First-principles data

compound, symmetry, case, observed, functional, remark, result
MnFeCo2, P4mm, -, -, DFT (LDA), doubtful, magnetic moment 0.63 μB/atom
TiTaCo₆, P4/mmm, "uniaxial ε_[100] = +2%, ε_⊥ = 0", -, PET-OMat-S (machine-learned potential), -, "E_strain 4.086 meV atom⁻¹; uniaxial stress (+ tensile, − compressive) 5.394 GPa"
TaMoC₂, R3̄m, -, -, DFT-r2SCAN, -, average DOS within approximately ±0.2 eV of the Fermi level 0.431 states/eV per atom; Fermi velocity averaged over the Fermi surface 5.876 10⁵ m/s
HfN, P6₃/mmc, uniaxial [0001] strain of +2.4%, unstrained HfN (Fm-3m): volume = 11.53 Å³/atom (diffraction), DFT-r2SCAN, -, volume 11.7 Å3/atom
MgAgAs-type ErNiSb, -, -, volume = 20.55 Å³/atom (diffraction), PET-OMat-S (machine-learned potential), -, volume 20.9 Å3/atom
InGaS2, -, "sheet, +1.5% uniaxial strain in its plane, at right angles to a shortest lattice vector", -, MS2, doubtful, VBM depth below vacuum 6.34 eV
4H-Ag, -, initial space group P63/mmc, -, DFT (LDA), doubtful, Fermi velocity averaged over the Fermi surface 13.86 10⁵ m/s
WTe₂, -, "2D sheet, both in-plane lattice constants changed by +1%", -, WC, -, computed bandgap 1.05 eV
GaS, -, "2D sheet, both in-plane lattice constants changed by -3%", -, HSE06@PBE, -, VBM depth below vacuum 6.97 eV
Y₂ScInN₄, R3m, under +0.75% shear between [11̄00] and [0001], -, DFT-PBEsol, doubtful, electron effective mass 0.36 m₀
ScAl₃O₆, R3, -, -, DFT-PBEsol, doubtful, direction-averaged hole mass m_h (harmonic mean) 1.010 m₀
RbAgO, I4/mmm, "-1.5% (001) biaxial strain, out-of-plane dimension fixed", -, DFT-r2SCAN, -, electron effective mass 0.56 m₀
MoSe₂, -, "2D sheet, uniaxially strained in-plane by +2.4%, normal to a shortest lattice vector", -, DFT-PBEsol, -, VBM depth below vacuum 5.41 eV
t-ZrO₂, -, -, "ZrO2 (tetragonal, P42/nmc): smallest direct gap = 5.87 eV (film, nanostructure, 5 nm layers in Al2O3 nanolaminate, Al2O3 absorption subtracted, optical transmission and reflection)", GLLB-SC, -, computed E_g (direct) 7.309 eV
TaNb₃O₈, Cmmm, "uniaxial ε_[001] = +1%, ε_⊥ = 0", -, DFT-r2SCAN, -, computed bandgap 0.00 eV
BiSe, P2₁/c, -, "BiSe (P-3m1): formation enthalpy = -44 kJ/mol, or -0.228 eV/atom (298.15 K, solution calorimetry)", PBE+D4, doubtful: it includes the strain energy of another functional's geometry, formation energy -0.19 eV per atom